δ-MoN [P63mc], -1.2% biaxial strain in the (0001) plane | SevenNet-l3i5 (machine-learned potential) | total energy per atom referenced to zero strain: 4.090 meV per atom | mean in-plane normal stress in the tension-positive convention: -5.548 GPa
wurtzite CdSe [P63mc], +2% uniaxial strain along [0001] | Stillinger-Weber (force field) | volume per atom: 28 Å³ per atom [experimental value: unstrained CdSe (P63mc): volume 28.05 Å³/atom (diffraction)]